Computed values

SrPt4P6 in No. 15 by PET-OMat-S (machine-learned potential) => mean atomic volume 17.7 Å³/atom
YScC3N6 in No. 8 by BLYP => mean atomic volume 12.6 Å³/atom
Cd3STe2 in No. 156 by DFT (PBEsol) => mean atomic volume 30.8 Å³/atom
β-bismuth iron oxide by DFT (PBEsol) (remark: not the ground state) => mean atomic volume 11.4 Å³/atom; vs experiment: BiFeO3 (R3c): volume 12.40 Å³/atom (10 K, diffraction)
YMnGe in No. 129 by MACE-MPA-0 (machine-learned potential) => mean atomic volume 19.5 Å³/atom; vs experiment: YMnGe (Pnma): volume 19.69 Å³/atom (diffraction)
Pt3Al in Pm-3m by DFT (r2SCAN) => mean atomic volume 14.7 Å³/atom
AuSb in No. 225 by DFT (PBEsol) => mean atomic volume 22.6 Å³/atom
CaAuCuGe2 in No. 119 by PET-OMAD-S (machine-learned potential) => mean atomic volume 18.5 Å³/atom
Hf2Ni2GaSb in No. 122 by hybrid DFT (HSE06) => mean atomic volume 17.5 Å³/atom
In3GaAl2P6 in No. 8 by DFT (PBEsol) => mean atomic volume 22.7 Å³/atom
half-Heusler MnPtSn in F-43m by DFT (PBEsol) => mean atomic volume 19.1 Å³/atom; vs experiment: volume 20.48 Å³/atom (diffraction)
Cr4Fe in No. 12 by MEAM (force field) => mean atomic volume 11.9 Å³/atom
CaF2-type nickel disilicide by MACE-MPA-0 (machine-learned potential) => mean atomic volume 13.5 Å³/atom; vs experiment: volume 13.17 Å³/atom (diffraction)
Zr4Ti4CuAg3 in Cm by DFT (r2SCAN) => mean atomic volume 18.7 Å³/atom
In3Al2P2N2As in Pm by PET-OMAD-S (machine-learned potential) => mean atomic volume 19.4 Å³/atom
HgZnSeTe in No. 31 by DFT-LDA => mean atomic volume 27.3 Å³/atom